Calculated properties

| compound | symmetry | case | observed | theory | calculated band-gap energy [eV] |
|---|---|---|---|---|---|
| wurtzite MgTe | P63mc | (11-20) surface, 13.8 Å film | bulk MgTe (β, wurtzite, P63mc): band gap 3.49 eV (direct) | GGA-PBE | 2.56 |
| Sb2SeTe2 | R3m | - | Sb2SeTe2 (R-3m): band gap 0.34 eV (296 K, optical transmission) | LDA | 0.17 |
| Si3H | P-3m1 | sheet, 1 layer | - | rev-vdW-DF2 | 0.89 |
| quartz-type germanium oxide | - | - | band gap 6.6 eV (hexagonal, quartz type) | HSE06@PBE | 4.86 |
| trigonal Ga2AlAs3(11-20) surface | P3m1 | t_film = 10.1 Å | - | HSE06 | 1.37 |
| monoclinic Ga2Al3NP4 | Cm | - | - | GGA-PBEsol | 1.03 |
| S phase (MgCuAl2) | - | (001) facet, t_film = 3.5 Å | - | BLYP | 0.00 |
| rhombohedral In3Al2P5 | R3m | - | In3Al2P5 (alloy, P63mc): band gap 2.23 eV (nanostructure, 300 K, photoluminescence) | GGA-PBE | 1.06 |